Calculated properties

tetragonal Rb2MnI4 [I4/mmm] was studied in PBEsol, where its maximum spin magnetic moment on a single atom equals 4.349 μ_B. monoclinic Zn2HgAsI3 [Pm] (under biaxial strain of +1.6% in the (010) plane) was studied in PET-OMAD-S (machine-learned potential), where its lowest zone-centre optic mode frequency (negative when imaginary) equals 27.17 cm^-1. Within PBEsol, orthorhombic Sc2HfS4 [Cmmm] is found to have a lattice constant a of 7.295 Å, a b of 10.13 Å, a lattice constant c of 3.586 Å, a density of 4.973 g/cm^3 and a mean nearest-neighbour distance of 2.542 Å. Within r2SCAN, C54 titanium digermanide [Fddd] (under biaxial strain of -2% in the (100) plane) is found to have a calculated energy gap of 0.00 eV. As measured, unstrained TiGe2 (Fddd) has a band gap of 0 eV (metallic, no gap). tetragonal BeZn3Te4 [I-42m] (under biaxial strain of +1% in the (001) plane) was studied in OFR2, where its strain energy per atom equals 0.869 meV atom⁻¹ and its avg. in-plane stress (+ = tension) equals 0.762 GPa. Within LDA, hexagonal CsScTe2 [P6_3/mmc] is found to have an elastic Debye temperature θD of 198.9 K. ScAu5 [F-43m] was studied in HSE06, where its lowest zone-centre optic mode frequency (negative when imaginary) equals -34.39 cm^-1. Within LDA, orthorhombic barium molybdate(VI) [Cmcm] is found to have a cell volume per atom of 17.8 Å^3/atom. Experiment gives BaMoO4 (I41/a) a volume of 16.67 Å³/atom (298 K, diffraction). Within r2SCAN, tetragonal NbIr [P4/mmm] is found to have a cell volume per atom of 15.8 Å^3/atom. Experiment gives it a volume of 15.66 Å³/atom (diffraction). delafossite copper(I) gallium oxide (-0.8% [0001] uniaxial strain) was studied in r2SCAN, where its lowest zone-centre optic mode frequency (negative when imaginary) equals 132.8 cm^-1, its relative permittivity εr (electronic contribution, averaged over directions) equals 5.450, its zero-frequency electronic refractive index (directional average) equals 2.335 and its linear birefringence (e-ray index minus o-ray index) equals -0.315. Within SevenNet-l3i5+D3(BJ) (machine-learned potential), Al7P5As2 [R3m] is found to have a cell volume per atom of 20.9 Å^3/atom. Within rev-vdW-DF2, monoclinic Ba2Ca2IBr7 [Cm] is found to have a directionally averaged hole effective mass (harmonic mean) of 1.054 m₀. tetragonal TaTi2Ru3 [P4/mmm] was studied in PBEsol, where its C33 equals 402.5 GPa, its C44 equals 95.83 GPa, its VRH Poisson's ratio equals 0.315, its aggregate compressional wave velocity VP equals 5.884 km/s, its polycrystalline shear wave velocity equals 3.057 km/s and its elastic Debye temperature θD equals 417.0 K. orthorhombic YLa2Al2 [Cmmm] was studied in vdW-DF-C09, where its E_form equals -0.19 eV per atom. trigonal TiPtS2Se2 [P-3m1] (in the HfPtS2Se2 lattice) was studied in r2SCAN+D3(BJ) (remark: doubtful: the gap is so narrow that the bands may be crossed or inverted), where its calculated energy gap equals 0.13 eV. Within r2SCAN, orthorhombic NbWSi [Pnma] is found to have an average DOS within approximately ±0.4 eV of the Fermi level of 0.576 states/eV per atom. tetragonal Pb5Sb2OTe [P4/mmm] was studied in LDA, where its average DOS within approximately ±0.2 eV of the Fermi level equals 0.182 states/eV per atom. pyrochlore scandium pyrosilicate (under biaxial strain of -1% in the (111) plane) was studied in r2SCAN+D3(BJ)-ATM, where its strain energy per atom equals 2.969 meV atom⁻¹ and its avg. in-plane stress (+ = tension) equals -5.335 GPa. tetragonal HgSnAs2 [I-42d] was studied in vdW-DF3-opt2, where its E_form equals 0.04 eV per atom. CsIrS2 [R-3m] was studied in WC, where its directionally averaged hole effective mass (harmonic mean) equals 0.729 m₀. tetragonal Cu2CdTiS4 [I-42m] was studied in PET-MAD-S 1.6 (machine-learned potential), where its cell volume per atom equals 20.0 Å^3/atom. Within HSE06, tetragonal NbRu2Cu [P4/mmm] is found to have an average DOS within approximately ±0.2 eV of the Fermi level of 0.620 states/eV per atom, an average Fermi velocity of 4.754 10⁵ m/s, a G_Hill of 110.5 GPa, a VRH-averaged elastic modulus E of 290.1 GPa, a C11 of 381.1 GPa and a C12 of 146.9 GPa. MnRuNiAl [F-43m] was studied in SevenNet-0 (machine-learned potential), where its cell volume per atom equals 12.8 Å^3/atom. Within HSE03, Sc3NiCu2 [P4/mmm] (on the lattice of Sc3NiZn2) is found to have an average DOS within approximately ±0.2 eV of the Fermi level of 0.677 states/eV per atom.